{"compound": "SrBiTaO4F2", "space_group": "Pc", "method": "HSE06", "theoretical E_g (direct) [eV]": 5.18}
{"compound": "GaClF2", "space_group": "C2/m", "method": "HSE06+D3", "theoretical E_g (direct) [eV]": 5.55, "theoretical electronic band gap E_g with SOC included [eV]": 5.55, "mass per unit volume [g/cc]": 3.67, "energy above the convex hull of competing phases [meV/atom]": 49}
{"compound": "Ga8Se9", "space_group": "P3m1", "method": "HSE06", "theoretical E_g (direct) [eV]": 1.58, "theoretical electronic band gap E_g with SOC included [eV]": 1.50}
{"compound": "Zn5OF4", "space_group": "I41/amd", "method": "HSE06", "theoretical E_g (direct) [eV]": 1.61}
{"compound": "Cs5AuSe2", "space_group": "I4/mcm", "method": "HSE06", "theoretical E_g (direct) [eV]": 1.65, "theoretical electronic band gap E_g with SOC included [eV]": 1.53}
{"compound": "ZnAl4As4Se", "space_group": "R3m", "method": "HSE06", "theoretical E_g (direct) [eV]": 2.48, "theoretical electronic band gap E_g with SOC included [eV]": 2.03}
{"compound": "LiCdBeGaO4", "space_group": "Pc", "method": "HSE06", "theoretical E_g (direct) [eV]": 4.10}
{"compound": "KInS2", "space_group": "I4/mcm", "method": "HSE06+D3", "theoretical E_g (direct) [eV]": 3.41, "theoretical electronic band gap E_g with SOC included [eV]": 3.38, "mass per unit volume [g/cc]": 3.80, "energy above the convex hull of competing phases [meV/atom]": -57}
{"compound": "Li3LuCl6", "space_group": "C2", "method": "HSE06", "theoretical E_g (direct) [eV]": 6.92}
{"compound": "ScInP2", "space_group": "P3m1", "method": "HSE06", "theoretical E_g (direct) [eV]": 1.94, "theoretical electronic band gap E_g with SOC included [eV]": 1.22}
{"compound": "tin(IV) fluoride (SnF4)", "space_group": "I4/mmm", "method": "HSE06", "theoretical E_g (direct) [eV]": 5.84}
{"compound": "BaThP2", "space_group": "R-3m", "method": "r2SCAN", "theoretical E_g (direct) [eV]": 0.76}
{"compound": "CuAl5Te8", "space_group": "C2", "method": "HSE06", "theoretical E_g (direct) [eV]": 1.64, "theoretical electronic band gap E_g with SOC included [eV]": 1.46}
{"compound": "LuZnBe(PO4)F4", "space_group": "I-4m2", "method": "HSE06", "theoretical E_g (direct) [eV]": 6.36}
{"compound": "LiVO2", "space_group": "Cm", "method": "HSE06", "theoretical E_g (direct) [eV]": 2.67}
{"compound": "Cs2SiAs2", "space_group": "P4_2/mcm", "method": "HSEsol", "theoretical E_g (direct) [eV]": 1.86, "theoretical electronic band gap E_g with SOC included [eV]": 1.51, "mass per unit volume [g/cc]": 4.21, "energy above the convex hull of competing phases [meV/atom]": 46}
{"compound": "Sr3YBiSe3", "space_group": "I-43m", "method": "HSE06", "theoretical E_g (direct) [eV]": 1.26, "theoretical electronic band gap E_g with SOC included [eV]": 0.86}
{"compound": "RuAsTe", "space_group": "P2_1/c", "method": "HSE06", "theoretical E_g (direct) [eV]": 1.86, "theoretical electronic band gap E_g with SOC included [eV]": 1.62}
{"compound": "InPS4", "space_group": "I-4", "method": "r2SCAN", "theoretical E_g (direct) [eV]": 2.93, "theoretical electronic band gap E_g with SOC included [eV]": 2.87, "experiment": "band gap = 3.44 eV"}
{"compound": "Ba2In2O5", "space_group": "Ima2", "method": "HSE06", "theoretical E_g (direct) [eV]": 2.29, "theoretical electronic band gap E_g with SOC included [eV]": 2.29, "mass per unit volume [g/cc]": 6.36, "energy above the convex hull of competing phases [meV/atom]": -6, "experiment": "optical gap = 2.94 eV (at an unstated temperature, by diffuse reflectance spectroscopy, on a polycrystal)"}
{"compound": "Mg2Si5C5O4", "space_group": "P3m1", "method": "HSE06", "theoretical E_g (direct) [eV]": 3.43}
{"compound": "LiLu2AgTe4", "space_group": "P-4", "method": "HSE06", "theoretical E_g (direct) [eV]": 1.34}
{"compound": "Hf2V2O9", "space_group": "Cmce", "method": "HSE06", "theoretical E_g (direct) [eV]": 4.59, "theoretical electronic band gap E_g with SOC included [eV]": 4.42}
{"compound": "NaLiCa2Mn2V4(PO4)6", "space_group": "P1", "method": "r2SCAN+U", "theoretical E_g (direct) [eV]": 2.49}
{"compound": "silicon arsenide (SiAs)", "space_group": "P6_3/mmc", "method": "HSE06", "theoretical E_g (direct) [eV]": 2.42, "theoretical electronic band gap E_g with SOC included [eV]": 1.26, "experiment": "SiAs (C2/m): band gap = 1.45 eV (powder, diffuse reflectance)"}
{"compound": "K4SnSe4", "space_group": "P-43n", "method": "HSE06", "theoretical E_g (direct) [eV]": 3.13, "theoretical electronic band gap E_g with SOC included [eV]": 3.01}
{"compound": "Ca2Fe10O17", "space_group": "P321", "method": "r2SCAN+U", "theoretical E_g (direct) [eV]": 1.78}
{"compound": "Li4CdGe2TeSe6", "space_group": "Cc", "method": "HSE06", "theoretical E_g (direct) [eV]": 2.84, "theoretical electronic band gap E_g with SOC included [eV]": 2.58}
{"compound": "La2Zr2O5SeS", "space_group": "I4mm", "method": "HSE06", "theoretical E_g (direct) [eV]": 2.99, "theoretical electronic band gap E_g with SOC included [eV]": 2.86}
{"compound": "LiPa3O8", "space_group": "I4/mmm", "method": "r2SCAN", "theoretical E_g (direct) [eV]": 3.00}
{"compound": "MgZnAs2", "space_group": "P2_1/c", "method": "HSE06", "theoretical E_g (direct) [eV]": 1.58, "theoretical electronic band gap E_g with SOC included [eV]": 1.25}
{"compound": "NaHoCd2O4", "space_group": "Cmmm", "method": "HSE06", "remark": "4f levels left out", "theoretical E_g (direct) [eV]": 1.92, "theoretical electronic band gap E_g with SOC included [eV]": 1.92}